Ba₃Hf₂O₇ (I4/mmm) by r2SCAN+U => net spin moment 0.00 μB per atom
nickel digermanide (NiGe₂) (Cmce) by revTPSS => average volume per atom 14.6 Å³/atom
trechmannite (AgAsS₂) by HSE06 with spin-orbit coupling where it matters, at 300 K => m*_DOS,h (HSE06) 5.08 m₀
Ta3MnRu4 (P4/mmm) by r2SCAN meta-GGA => enthalpy of formation -0.44 eV/atom
Mg₃ZrCd₄ (0 0 1) (P4/mmm) by r2SCAN meta-GGA (remark: on the Mg side of (001), next to Mg) => energy barrier for dissociating gaseous H₂ on the surface (r²SCAN) 1.059 eV, final-state energy for H₂ dissociation onto adjacent sites (r2SCAN) -0.21 eV, r2SCAN TS energy for H₂ dissociation relative to the gas-phase molecule and clean surface 1.06 eV
CuAu II by revTPSS => ρ 15.24 g/cc, DOS at the Fermi level 0.27 per eV per atom; vs measured: CuAu (tetra-auricupride, P4/mmm): density = 15.03 g/cm³
rock-salt indium phosphide (1 0 0) (Fm3̄m) by r2SCAN meta-GGA => surface energy γ 0.48 J/m2; vs measured: InP (F-43m): surface energy = 0.86 J/m² ((110) face, fracture surface energy)
Mg₂CdTeSe₂ (Cmc2₁) by HSE06 hybrid DFT => computed band gap 2.78 eV
Na₂InAlS₄ (I4̄) by HSE06 hybrid DFT => computed band gap 3.77 eV
Cu₈Be₁₅PdGa₈Te₃₂ (P4̄) by HSEsol => computed band gap 0.23 eV
Ag2ZnGeTe4 (I-4) by HSE06 hybrid DFT => p-type Fermi surface complexity factor calculated with the HSE06 hybrid functional 0.9, m_h* in the lightest direction (HSE06) 0.22 m₀, HSE06 hole effective mass along the heaviest direction 0.44 m₀, minimum vertical separation between the two highest valence bands near the VBM (HSE06) 0.09 eV, assured p-type complexity factor at the HSE06 level 0.9, assured hole DOS mass m_dh calculated with the HSE06 hybrid functional 0.31 m₀
Cu₁₆Ga₁₅MoSe₂₄S₈ (P1) by r2SCAN meta-GGA (remark: the magnetic order is undecided) => net spin moment 0.02 μB per atom
Cd₅Te₄Se (P3m1), Oᵢ defect by r2SCAN meta-GGA => O–host binding energy for a single guest atom 0.30 eV, effective volume of one added oxygen atom 8.3 Å³, change in total cell magnetisation on addition of one oxygen atom 0.00 μB
RbGe3As3 (Pnma), (010) surface, atoms: as cut by band alignment in G0W0 (on r2SCAN's bands) => G₀W₀ ionisation potential (IP) 5.14 eV, EA (G0W0) 3.78 eV
2H-cuprous ferrite (P6₃/mmc) by r2SCAN+U => elongation of the equilibrium crystal habit 1.904, flatness of the equilibrium crystal habit 1, surface area fraction of the dominant form on the equilibrium crystal shape 65 %, average surface energy of the equilibrium crystal shape 1.01 J/m2, formation energy of a 5-nanometer particle -1.175 eV/atom, particle sphericity from the Wulff construction 0.88
hexagonal tungsten carbide (101̄1) (P6̄m2) by r2SCAN meta-GGA => surface energy γ 4.06 J/m2; vs measured: WC (P-6m2): mean surface energy = 2.8 J/m²
olivine lithium iron phosphate by r2SCAN+rVV10 => average volume per atom 10.2 Å³/atom; vs measured: volume = 10.39 Å³/atom (293 K, diffraction)
Nb3Mo3AlSn (R3) by r2SCAN meta-GGA => enthalpy of formation -0.21 eV/atom
ZrV2C (Cmmm) by r2SCAN+rVV10 => ρ 6.19 g/cc, signed distance to the hull of all other phases (positive above) 155 meV/atom, cohesive energy (E_coh) 6.27 eV/atom, DOS at the Fermi level 0.73 per eV per atom
magnesium acetylide (MgC₂) (P4₂/mnm) by HSE06 hybrid DFT => average volume per atom 12.7 Å³/atom
Ca₂Pd₂In (C2/c) by r2SCAN meta-GGA => modulus of rigidity (G) 26 GPa, modulus of elasticity 68 GPa
CdAlON (0 1 0) (Pca2₁) by r2SCAN meta-GGA => surface energy γ 1.05 J/m2
Y₃InO₆ (R3̄) by HSE06 hybrid DFT => computed E_g^dir 5.42 eV; vs measured: Y1.5In0.5O3 (alloy, Ia-3): band gap = 4.7 eV (film, UV-vis transmission)
Na₆Hf₂O₇ (C2/c) by r2SCAN+rVV10 => modulus of rigidity (G) 62 GPa, modulus of elasticity 152 GPa